First-principles data

With HSE06, we obtain for a substitutional niobium impurity at the germanium site in kesterite-type Cu₂ZnGeTe₄ (site fraction 1/4) a calculated max. energy gap near EF of 0.349 eV, a calculated ε(lowest unoccupied) − ε(highest occupied) of 0.349 eV, a total spin magnetic moment of the cell of 1 Bohr magnetons and a maximum spin magnetic moment on a single atom of 0.861 Bohr magnetons.
In experiments on undoped Bi2Se3 (tetradymite, R-3m), the band gap is 0.27 eV (298 K). With HSE06+D3(BJ), we obtain for C substituting for Se (3-fold site) in rhombohedral Bi2Se3 (R-3m) (16.7% C) a calculated max. energy gap near EF of 0.440 eV and a calculated ε(lowest unoccupied) − ε(highest occupied) of 0.024 eV.
Calculations on WSTe (No. 8) with HSE06 yield a calculated max. energy gap near EF of 0.927 eV and a calculated ε(lowest unoccupied) − ε(highest occupied) of 0.927 eV.
With HISS, we obtain for Al substituting for Sn in SrLaFeSnO6 (Pc) (1 in 4) (remark: not the ground state) a calculated max. energy gap near EF of 3.590 eV, a calculated ε(lowest unoccupied) − ε(highest occupied) of 0.000 eV, a total spin magnetic moment of the cell of 19 Bohr magnetons and a maximum spin magnetic moment on a single atom of 4.168 Bohr magnetons.
With HSE06, we obtain for a substitutional hydrogen impurity at the oxygen site (5-fold site) in RbLiCrO₄ (No. 159) (site fraction 1/24) (remark: doubtful) a calculated max. energy gap near EF of 2.338 eV.
Calculations on Cu4Zn2Si2TeSe7 (P1) (close pair) with vdW-DF-C09 (remark: doubtful: the cells may differ in a second way, such as a distortion that only some of them made, so their differences needn't come from the stated change) yield a calculated max. energy gap near EF of 0.530 eV and a calculated ε(lowest unoccupied) − ε(highest occupied) of 0.530 eV.
With GW (G0W0@r²SCAN), we obtain for Ba2P7I (P21/m) a calculated max. energy gap near EF of 2.724 eV and a calculated ε(lowest unoccupied) − ε(highest occupied) of 2.724 eV.
In the lab, undoped Sr2SnO4 (Cmce) shows an optical gap of 4.6 eV (roughly, at an unstated temperature, by optical absorption). Calculations on a substitutional phosphorus impurity at the oxygen site (site 2 of 3) in Sr₂SnO₄ (No. 138) (site fraction 1/16) with PBEsol (remark: doubtful: the moment doesn't fit the electron count, so bands are partly filled on this k-mesh) yield a calculated max. energy gap near EF of 1.016 eV and a calculated ε(lowest unoccupied) − ε(highest occupied) of 0.000 eV.
Calculations on a neutral Se-on-S antisite in Zn4S2SeTe (Pmm2) (32-atom cell) with HSE06 yield a calculated max. energy gap near EF of 2.009 eV and a calculated ε(lowest unoccupied) − ε(highest occupied) of 2.009 eV.
Calculations on neutral antisite antimony on the arsenic sublattice (site 1 of 3) in In₆P₂As₃Sb (No. 1) (24 atoms per supercell) with PBEsol0 yield a calculated max. energy gap near EF of 0.868 eV and a calculated ε(lowest unoccupied) − ε(highest occupied) of 0.868 eV.
Calculations on O substituting for N (next to 2 Ga and 2 In) in In2GaAlN4 (Amm2) (12.5% O) with r²SCAN yield a calculated max. energy gap near EF of 0.527 eV and a calculated ε(lowest unoccupied) − ε(highest occupied) of 0.000 eV.
With HSE06, we obtain for Ga substituting for Ge in Ca2GeO4 (Fddd) (1 in 6) a calculated max. energy gap near EF of 4.497 eV, a calculated ε(lowest unoccupied) − ε(highest occupied) of 0.293 eV, a total spin magnetic moment of the cell of 1 Bohr magnetons and a maximum spin magnetic moment on a single atom of 0.201 Bohr magnetons.